DFT results

When Ag2Cu2OS (space group Cmm2) (-3% uniaxial strain along [100]) is calculated with B3LYP, the calculated smallest direct gap is 2.146 eV.
We ran HSE06@PBE on Tl2As2SnS6 (space group P-3, trigonal) and found that its calculated smallest direct gap is 1.755 eV. When it is measured, the band gap is 1.68 eV (powder, diffuse reflectance).
When Ga3AlAs4 (space group P-4m2, tetragonal) (+1% biaxial strain in the (001) plane) is calculated with PBE0+D4, the calculated smallest direct gap is 2.020 eV. Experiment gives Ga0.75Al0.25As (alloy, F-43m) a band gap of 1.81 eV (film, 300 K, direct, reflectivity).
We ran GLLB-SC on a 2D sheet of InGaSe2 and found that its calculated smallest direct gap is 2.869 eV.
When K4CdAsP (space group R3m, rhombohedral) is calculated with optB86b-vdW, the calculated smallest direct gap is 0.820 eV.
When BeBi2TiO6 (space group P4mm, tetragonal) is calculated with PBE+D3(BJ), the calculated smallest direct gap is 2.304 eV.
We ran DFT-PBE on MgGeSn2O6 (space group R3, rhombohedral) and found that its calculated smallest direct gap is 2.179 eV.
We ran GW (G0W0 from PBE) on TiO2 (space group I41/amd, tetragonal) (on the lattice of HfO2) and found that its calculated smallest direct gap is 3.179 eV. Experiment gives unstrained TiO2 (anatase, I41/amd) a smallest direct gap of 3.98 eV (experiment quoted from earlier work).
When WMoSTe3 (space group P3m1) (-1% biaxial strain in the (0001) plane) is calculated with rev-vdW-DF2, the calculated smallest direct gap is 0.520 eV.
When GaP is calculated with PBEsol0, the calculated smallest direct gap is 3.362 eV. In experiments on it, the smallest direct gap is 2.78 eV (E0 end point of the alloy series).
When a 2D sheet of GeS is calculated with hybrid DFT (HSE06), the calculated smallest direct gap is 2.644 eV.
We ran WC on KLaSn2O6 (space group P4/mmm, tetragonal) and found that its calculated smallest direct gap is 2.102 eV.
We ran HSE06@PBE on γ-WO3 (remark: doubtful: the cell's symmetry or starting geometry may have kept it from a lower structure) and found that its calculated smallest direct gap is 2.793 eV. When WO3 (P21/c) is measured, the smallest direct gap is 3.5 eV (direct optical gap, photoelectrochemical).
When Ge2CO6 (space group C2) is calculated with HSE06@PBE, the calculated smallest direct gap is 5.801 eV.
When orthorhombic tridymite (SiO2) (space group C2221, orthorhombic) (+1.2% uniaxial strain along [100]) is calculated with PBE+D2, the calculated smallest direct gap is 5.498 eV. Measurements on unstrained SiO2 (P42/mnm) find an optical gap of 8.75 eV (single crystal, 290 K, optical absorption threshold).
We ran DFT-PBEsol on TaNbO5 (space group C2/m) and found that its calculated smallest direct gap is 1.813 eV.